PET-OMat-S (machine-learned potential) run on LaIrGe3 [I4mm] finished: enthalpy of formation = -0.72 eV atom⁻¹
GGA-PBEsol run on H12CrAs4Cl2I [C2/m] (remark: doubtful) finished: harmonic mean of the directional hole effective masses = 4.121 m₀
r2SCAN meta-GGA run on Al2PBr [R-3m], at a pressure of 2 GPa finished: density of states within about 0.2 eV of the Fermi energy = 0.403 states/eV per atom
GGA-PBEsol run on LaY3O6 [Cm], +0.8% uniaxial strain along [001] finished: a = 13.27 angstrom, cell length b = 3.653 angstrom, lattice constant c = 6.547 angstrom, mass density = 5.969 g cm⁻³, mean nearest-neighbour distance = 2.255 angstrom, minimum first-shell coordination distance d_min of La = 2.316 angstrom
GGA-PBEsol run on CsCu2Br3 [Cmcm] finished: V/N = 27.9 Å^3/atom; vs experimental value: volume 29.52 Å³/atom (diffraction)
r²SCAN+D3(BJ) run on ZnSnSeTe [P-6m2] finished: conduction-band effective mass = 0.21 m₀
GGA-PBE run on Mg3Cu3Bi4 [P-43m] finished: enthalpy of formation = 0.13 eV atom⁻¹
GGA-PBEsol run on Zr2Ir [I4/mcm] finished: density of states within about 0.2 eV of the Fermi energy = 1.178 states/eV per atom
GGA-PBEsol run on germanium carbide [P3m1], -3% isotropic strain within the (0001) plane (remark: without LO-TO splitting) finished: highest Γ-point phonon frequency = 797 cm-1
r²SCAN+rVV10 run on thallium(I) iodide, two-dimensional crystal, both in-plane lattice constants changed by +3% finished: conduction band minimum below the vacuum level = 2.42 eV
GGA-PBEsol run on SrCuNiAs2 [I-4m2], under uniaxial strain of -1.5% in the [100] direction finished: calculated bandgap energy = 0.00 eV
WC run on NbWZrS6, two-dimensional crystal finished: vacuum work function = 5.98 eV